First-principles data

As measured, TaB (Cmcm) has a volume of 11.21 Å³/atom (diffraction). We ran r2SCAN on CrB-type tantalum monoboride and found that its mean atomic volume is 11.2 Å³ per atom.

When Pt4Cu2Ga (space group P1) is calculated with r2SCAN, the mean atomic volume is 14.2 Å³ per atom.

We ran r2SCAN+rVV10 on GaGeBr5 (space group Cc) and found that its mean atomic volume is 33.1 Å³ per atom.

We ran r2SCAN on Eu2Sn (space group P63/mmc) and found that its mean atomic volume is 32.2 Å³ per atom.

We ran r2SCAN on BaCaGeO4 (space group P2_1/m) and found that its mean atomic volume is 16.1 Å³ per atom.

We ran r2SCAN on Na2Ca2IrO6 (space group C2/m) and found that its mean atomic volume is 14.0 Å³ per atom.

Experimentally, Sr2Cu2CoO2Se2 (I4/mmm) has a volume of 16.72 Å³/atom (298 K, diffraction). We ran r2SCAN on Sr2Cu2CoO2Se2 (space group I4/mmm) and found that its mean atomic volume is 16.8 Å³ per atom.

When Ti3Pt4In (space group Pmma) is calculated with r2SCAN, the mean atomic volume is 16.0 Å³ per atom.

When PmRhTe (space group F-43m) is calculated with r2SCAN, the mean atomic volume is 24.1 Å³ per atom.

We ran r2SCAN on Ag2MnSiS4 (space group I-42m) and found that its mean atomic volume is 21.4 Å³ per atom.

We ran r2SCAN on Rb2Be3S4 (space group Ibam) and found that its mean atomic volume is 20.0 Å³ per atom.

When VCr2Ru5 (space group Fmm2) is calculated with r2SCAN, the mean atomic volume is 13.3 Å³ per atom.

We ran r2SCAN+rVV10 on K3TaPo4 (space group I-43m) and found that its mean atomic volume is 40.0 Å³ per atom.

When Rb4Dy3ScSe8 (space group R-3m) is calculated with r2SCAN+rVV10, the mean atomic volume is 29.3 Å³ per atom.

We ran r2SCAN on Lu3GaSe2 (space group Immm) and found that its mean atomic volume is 22.9 Å³ per atom.

When TiTa5Nb4 (space group P4/mmm) is calculated with r2SCAN, the mean atomic volume is 18.0 Å³ per atom.

When MgCu2Ga (space group Fm-3m) is calculated with r2SCAN, the mean atomic volume is 13.7 Å³ per atom.

Experimentally, AgAsS2 (R-3) has a volume of 21.44 Å³/atom (diffraction). We ran r2SCAN on AgAsS2 (space group P2_1) and found that its mean atomic volume is 21.6 Å³ per atom.

When Au2PbBi (space group Amm2) is calculated with r2SCAN, the mean atomic volume is 24.3 Å³ per atom.

When MgMn4GaC2 (space group P-6m2) is calculated with r2SCAN, the mean atomic volume is 12.1 Å³ per atom.

When Cu5Al (space group Cmmm) is calculated with r2SCAN, the mean atomic volume is 11.9 Å³ per atom.

When VCuSi (space group Pnma) is calculated with r2SCAN, the mean atomic volume is 12.7 Å³ per atom.

We ran r2SCAN on YScMgAg (space group F-43m) and found that its mean atomic volume is 23.5 Å³ per atom.

When TlCa2PuCl8 (space group P2/m) is calculated with r2SCAN+U, the mean atomic volume is 30.8 Å³ per atom.

We ran r2SCAN+U+rVV10 on K3HgMn2Cl9 (space group P-3m1) and found that its mean atomic volume is 26.1 Å³ per atom.

When Nb2Mn3Ge (space group R-3m) is calculated with r2SCAN, the mean atomic volume is 14.7 Å³ per atom.

We ran r2SCAN+rVV10 on Li2BaSnSe4 (space group I-42m) and found that its mean atomic volume is 26.8 Å³ per atom.

We ran r2SCAN+rVV10 on La6As3PS2 (space group C2/m) and found that its mean atomic volume is 27.7 Å³ per atom.

We ran r2SCAN on Sc2Pd5Si3 (space group Cmc21) and found that its mean atomic volume is 15.6 Å³ per atom.

When CaPb3I2Br6 (space group C2/m) is calculated with r2SCAN+rVV10, the mean atomic volume is 37.3 Å³ per atom.

We ran r2SCAN on Ti3VC3 (space group Cmcm) and found that its mean atomic volume is 11.2 Å³ per atom.

When FrHTe (space group Amm2) is calculated with r2SCAN+rVV10, the mean atomic volume is 36.4 Å³ per atom.